1. TiPtAl2 (P4/mmm): TM mean atomic volume 15.0 Å^3/atom
2. LiZrCu4 (F-43m): PET-OMat-S (machine-learned potential) polycrystalline P-wave velocity 4.944 km s⁻¹, polycrystalline transverse sound velocity 2.618 km s⁻¹, Debye temperature (elastic) 361.6 K
3. HP1-silicon(IV) sulfide, under 2 GPa: DFT-LDA lowest zone-centre optic mode frequency (negative when imaginary) 89.14 cm-1
4. Ag2CuIn (P4/mmm, no. 123): r²SCAN+rVV10 mean atomic volume 16.7 Å^3/atom
5. RaSr2Se3 (P-3m1, no. 164), biaxial ε∥ = +2%, (11-20) plane: HSE theoretical energy gap 2.98 eV
6. CuGaAl (F-43m): mBEEF electronic density of states near the Fermi level (within about 0.2 eV) 0.272 states/eV per atom, mean Fermi velocity ⟨vF⟩ 12.14 10⁵ m/s
7. CaInFeF6 (P312, no. 149): GGA-PBEsol (remark: doubtful) theoretical energy gap 0.53 eV
8. Ag3TaSe2Te2 (Cmm2, no. 35): r²SCANh theoretical smallest direct gap 2.521 eV
9. nickel monoboride (Cmcm, no. 63): TM mean atomic volume 7.8 Å^3/atom; vs measured: volume = 8.02 Å³/atom (diffraction)
10. ordered W0.5Mo0.5O2 (R3m, no. 160): rVV10 bulk modulus B0 108 GPa
11. La4Ag3Zn (P4/mmm, no. 123), under 2 GPa: r²SCAN theoretical energy gap 0.00 eV
12. Heusler alloy TiRu2Ge: HSE ΔHf -0.99 eV/atom
13. AuAsO4 (C2/c): r²SCAN+D3(BJ)-ATM max. Γ phonon freq. (computed cell) 866.4 cm-1
14. Au3AgCu2 (P4/mmm): WC electronic density of states near the Fermi level (within about 0.2 eV) 0.300 states/eV per atom
15. GdOF (R-3m): mTASK maximum local spin moment 6.773 μ_B
16. InVSe2 (P-6m2, no. 187): MACE-MPA-0 (machine-learned potential) ΔHf -0.55 eV/atom
17. GaBiO4 (Cmmm, no. 65): r²SCAN (remark: doubtful) lowest zone-centre optic mode frequency (negative when imaginary) 91.24 cm-1
18. NbWS4 (P2/m, no. 10): HSE06+D3(BJ) theoretical energy gap 0.00 eV
19. CoNiCuSn2 (P3m1), -1% biaxial strain in the (11-20) plane: r²SCAN (11-20) out-of-plane strain 0.831 %
20. NbRu (Pmmn, no. 59): GGA-PBEsol ΔHf 0.09 eV/atom
21. MgZn4S3Te2 (Imm2): GGA-PBEsol (remark: without LO-TO splitting) ω_max(Γ) 350 cm-1
22. Rb2VCl3F (Immm, no. 71), +2.4% [001] uniaxial strain, lateral dimensions fixed: DFT-LDA (remark: not the ground state) magnetization M 0.43 μ_B/atom
23. KNa2Sb (R3m, no. 160): HSE theoretical smallest direct gap 0.712 eV; vs measured: KNa2Sb (Fm-3m): band gap = 1.0 eV
24. thallium(I) orthovanadate (Imm2, no. 44), uniaxial strain ε = +0.75% along [100]: GW (G0W0@HSE06) (remark: doubtful: the step to a band edge, which was taken from another method's bands, may not hold here) theoretical energy gap 3.75 eV
25. Ti3Ru4Ta (Pmmm, no. 47): r²SCAN mean atomic volume 14.7 Å^3/atom
26. ZrTe2S (P21/m), on the lattice of TiTe2S: DFT-LDA electronic density of states near the Fermi level (within about 0.2 eV) 0.210 states/eV per atom
27. Ba2Sr2P2O (I4/mmm, no. 139): GAM lowest zone-centre optic mode frequency (negative when imaginary) 44.52 cm-1
28. Cd4S3Se (I4/mmm): MACE-MPA-0 (machine-learned potential) (remark: without LO-TO splitting) ω_max(Γ) 233 cm-1
29. stannic sulfide (R-3m, no. 166), uniaxial strain ε = +1.5% along [1-100]: PBEsol0 theoretical smallest direct gap 3.088 eV; vs measured: unstrained SnS2 (CdI2 type, P-3m1): smallest direct gap = 2.88 eV (single crystal, forbidden direct transitions, optical absorption)
30. Sc2TaC2 (C2/c, no. 15): OFR2 electronic density of states near the Fermi level (within about 0.2 eV) 0.380 states/eV per atom
31. orthorhombic tridymite (silicon(IV) oxide) (C222_1, no. 20): HISS theoretical energy gap 8.38 eV; vs measured: SiO2 (amorphous, fused silica): band gap = 9.0 eV (298 K)
32. CaCoS2O8 (C2/m): r²SCAN magnetization M 0.25 μ_B/atom